First-principles data

formula & symmetry & case & functional & theoretical minimum direct band gap [eV] & experiment \\
\hline
ZnBeS$_{2}$ & P3m1 & - & HSE06@PBE & 4.498 & - \\
Al$_{2}$InN$_{3}$ & P3m1 & under biaxial strain of -3% in the (0001) plane & PBE+D3 & 1.044 & - \\
Cd2STe & P-4m2 & - & HSE06@PBE & 1.236 & - \\
zinc-blende boron phosphide & F$\bar{4}$3m & - & DFT (PBE) & 3.388 & BP (F-43m): smallest direct gap 4.25 eV (film, photo- and electroreflectance) \\
zircon lutetium orthovanadate & - & - & DFT (LDA) & 2.950 & band gap 3.8 eV (single crystal) \\
cubic perovskite cesium cadmium fluoride & - & (001) plane strained biaxially by +2%, remaining dimensions unchanged & DFT (r2SCAN) & 4.973 & - \\
zinc-blende gallium arsenide & F$\bar{4}$3m & -2.4% [110] uniaxial strain & GW (G0W0@PBE) & 1.145 & unstrained GaAs (zincblende, F-43m): band gap 1.42 eV (300 K, spectroscopic ellipsometry) \\
GaScYN$_{3}$ & P3m1 & under biaxial strain of -2.25% in the (0001) plane & mBJ & 2.477 & - \\
AlIn$_{2}$P$_{3}$ & I$\bar{4}$m2 & - & hybrid DFT (HSE06) & 2.185 & - \\
rhombohedral aluminum carbide & - & at p = 4 GPa & AM05 & 1.889 & - \\
zinc-blende cadmium telluride & - & (001) plane strained biaxially by +1%, remaining dimensions unchanged & HSE06@PBE & 1.353 & unstrained CdTe (F-43m): band gap 1.5 eV (bulk) \\
CuAu-ordered Ga$_{0.5}$Al$_{0.5}$N & - & - & GW (G0W0@PBE) & 4.298 & - \\